First-principles data

We ran r²SCAN on Au₄B (space group R3̄m) (-2.4% (0001) biaxial strain) and found that its average DOS within approximately ±0.2 eV of the Fermi level is 0.341 states/eV per atom, its strain energy Es is 7.060 meV atom⁻¹ and its half-trace of the in-plane stress tensor (compression negative) is -2.994 GPa. When NaLaTi₂O₆ (space group R3) is calculated with SevenNet-0+D3(BJ) (machine-learned potential) (remark: doubtful: the cell is unstable against strain in DFT), the single-crystal elastic constant C11 is 255.5 GPa, the single-crystal elastic constant C12 is 133.9 GPa, the single-crystal elastic constant C13 is 76.38 GPa, the single-crystal elastic constant C33 is 198.2 GPa and the single-crystal elastic constant C44 is -38.57 GPa. We ran rev-vdW-DF2 on Ta2AlSe2 (space group R-3m) and found that its formation energy per atom is -0.4 eV atom⁻¹. When BaBiO3 (space group Pm-3m) (at 2 GPa) is calculated with PET-OMAD-S (machine-learned potential), the bulk modulus is 122 GPa. In the lab, BaBiO3 (C2/m) shows a bulk modulus of 157 GPa (high-pressure X-ray diffraction). We ran HSE06@PBE on MgZn5S3Te3 (space group P3m1) (-0.75% uniaxial strain along [11-20]) and found that its calculated E_gap is 1.3 eV. When Sr₂NI (space group R3̄m) is calculated with PBEsol, the Hill-averaged shear modulus GH is 27.99 GPa, the Hill Young's modulus EH is 70.01 GPa, the single-crystal elastic constant C11 is 89.74 GPa, the single-crystal elastic constant C12 is 29.88 GPa and the single-crystal elastic constant C13 is 24.32 GPa. When cubic K₂TeBr₆ (-1% uniaxial strain parallel to [001]) is calculated with GW (G₀W₀@r²SCAN), the calculated minimum direct band gap is 3.762 eV. When TaP (space group P6₃/mmc) is calculated with PBEsol, the atomic volume is 19 Å3/atom. When CdPb₂Sn₃Te₅Se (space group Cm) is calculated with PBEsol, the atomic volume is 30 Å3/atom. We ran HSE06 on B2 BaO and found that its calculated E_gap is 3.2 eV. When BaO (Fm-3m) is measured, the band gap is 3.95 eV. We ran r²SCAN on K₃RbCl₈F₄ (space group I4/mmm) and found that its formation energy per atom is -1.5 eV atom⁻¹. When C₈H₈BrNSe₂ (space group P2₁) is calculated with r²SCAN+D3(BJ), the a-axis length is 4.002 Å, the b-axis lattice constant is 9.776 Å, the cell length c is 12.99 Å, the ρ is 2.327 g/cm^3, the average nearest-neighbor distance ⟨dNN⟩ is 1.252 Å and the lattice angle β of the conventional cell is 91.79 deg. When WTe₂ (space group P6̄m2) is calculated with r²SCAN+rVV10, the a-axis length is 3.549 Å, the cell length c is 28.97 Å, the ρ is 9.229 g/cm^3, the average nearest-neighbor distance ⟨dNN⟩ is 2.726 Å, the minimum distance from W to its nearest neighbors is 2.726 Å and the distance from W to its farthest first-shell neighbor is 2.728 Å. Measurements on WTe2 (orthorhombic, Pmn21) find a density of 9.43 g/cm³ (298 K). When Sn₂GeSi (space group R3m) is calculated with HSE06, the calculated E_gap is 0.0 eV. We ran PET-OMAD-S (machine-learned potential) on brookite TiO2 (space group Pbca) and found that its atomic volume is 11 Å3/atom. As measured, it has a volume of 10.72 Å³/atom (diffraction). When Ge₅SSe₂Te₂ (space group R3̄m) is calculated with r²SCAN+rVV10 (remark: doubtful: the gap is so narrow that the bands may be crossed or inverted), the calculated minimum direct band gap is 0.268 eV. When C₈H₂₀AsLiO₄ (space group C2/c) (pressurized to 12 GPa) is calculated with r²SCAN+D3(BJ), the frequency of the lowest Γ-point optical mode (negative values denote imaginary frequencies) is 45.68 cm-1. We ran rVV10 on Pt₂NbS₆ (space group C2/m) and found that its mean bond length between the Nb site and its 6 nearest neighbours is 2.513 Å. We ran PET-OMat-S (machine-learned potential) on Fe₂Co₂Al₃Si (space group P4/mmm) (17% unlike-species pairs, P4/mmm ordering) and found that its E − E(P4/mmm order, 8% unlike pairs) is 31.03 meV atom⁻¹. We ran GW (G₀W₀@PBE) on PdTe2 (space group P-3m1) and found that its calculated E_gap is 0.0 eV. Measurements on it find a band gap of 0 eV (a metal, no gap). When BaNiC₂O₆ (space group R3̄m) is calculated with PBEsol (remark: not the ground state; doubtful), the electron band mass is 1.55 m₀. When PdPt₆ (space group C2/m) is calculated with r²SCAN, the atomic volume is 15 Å3/atom. When CaNiSi₂ (space group P6₃/mmc) is calculated with HSE06, the average DOS within approximately ±0.2 eV of the Fermi level is 0.246 states/eV per atom. When Mn₄Fe₃Ni (space group Fmmm) is calculated with TM (remark: doubtful: it includes the strain energy of another functional's geometry), the formation energy per atom is 0.1 eV atom⁻¹.